Calculated properties

GW (G0W0 from r2SCAN) predicts that ordered Ga0.5Al0.5As in Pna21 (start: r²SCAN) has a computed energy band gap of 2.20 eV. r2SCAN, against HSE06's band edges gives Vac_{O} in PrAlO3 (praseodymium aluminate) in I4/mcm (remark: 4f levels left out) an oxygen vacancy donor level below the conduction band minimum of 0.71 eV and a min(E_T − E_V, E_C − E_T) for the deepest defect level of 1.14 eV. r2SCAN+rVV10 predicts that a (110) slab of MnTh2N3 in Immm has a work function Φ of 2.85 eV. HSE06+D3 gives Li4Sr2BiSbI2 in R3m a computed E_g^dir of 2.64 eV, a computed band gap including spin-orbit coupling of 0.99 eV, a volumetric mass density of 4.69 g cm⁻³ and an E_compound − E_competing phases of 33 meV atom⁻¹. r²SCAN predicts that Hf2TiAu2B4 in Immm has an atomic volume of 12.2 A^3/atom. HSE predicts that CaZr(AsO4)(PO4) in I-4m2 has a computed E_g^dir of 5.83 eV. r²SCAN gives Sc5As4Se in Immm a degree of elongation of the equilibrium particle shape of 1, an equilibrium crystal shape (ECS) flatness of 1.01, a weighted surface energy γ̄ (Wulff shape) of 0.70 J/m^2, a formation energy E_f of 5 nm NPs of -1.549 eV/atom and a sphericity Ψ of the equilibrium particle shape of 0.81. r2SCAN+rVV10 predicts that Rb3LaO3 in C2/m has an enthalpy of formation of -2.04 eV/atom. r2SCAN+rVV10 gives Cs5As3O10 in C2/c an atomic volume of 20.7 A^3/atom. r2SCAN+rVV10 predicts that LuPd in Cmcm has an atomic volume of 20.5 A^3/atom. Experiment gives LuPd (Pm-3m) a volume of 20.04 Å³/atom (diffraction). r²SCAN predicts that Ba3Tb2O4(O2)2 in Cmce has an enthalpy of formation of -2.77 eV/atom. r²SCAN predicts that Cu3NiTe8 in R-3 has a volumetric mass density of 7.36 g cm⁻³, an E_compound − E_competing phases of 53 meV atom⁻¹, a cohesive energy E_c of 2.92 eV/atom and a density of states at the Fermi energy of 0.49 per eV per atom. r2SCAN+rVV10 gives CsRbW3Tc3Sb3Se3 in P21/m a total magnetic moment per atom of 0.00 μB per atom. r²SCAN predicts that Vac_{Ca}^{0} in CaIr in I41/amd has a net moment change per monovacancy (ΔM_vac) of 0.00 μB. r²SCAN gives Lu3Y4Pd4 in P4/mbm a volumetric mass density of 8.15 g cm⁻³, an E_compound − E_competing phases of 58 meV atom⁻¹, a cohesive energy E_c of 4.81 eV/atom and a density of states at the Fermi energy of 0.95 per eV per atom. HSE gives ordered Cs0.75K2.25B6O10Br in Cm a computed energy band gap of 6.39 eV.